Calculations on CuGaS2 in P3m1 (-3% biaxial strain in the (0001) plane) with DFT-PBE yield a calculated band gap of 0.00 eV. Experiment gives unstrained CuGaS2 (I-42d) a band gap of 2.43 eV.
Calculations on B2 iron monoaluminide (at 5 GPa) with PBE+D2 yield a density of states within about 0.2 eV of the Fermi level of 1.030 states/eV per atom, a mean Fermi velocity of 3.353 10⁵ m/s, a spin polarisation near the Fermi level of -72.03 % and a largest spin moment on one atom of 0.684 μB. Measurements on FeAl (Pm-3m) at ambient pressure find an ordered moment of 0 μB (for Fe).
With PBE+D3(BJ), we obtain for WMo2ReS8 in P3m1, #156 (-0.5% biaxial strain in the (0001) plane) a volume of 17.1 Å³/atom.
With rVV10, we obtain for Hg<sub>2</sub>SSe in R-3m, No. 166 a formation energy of -0.04 eV/atom.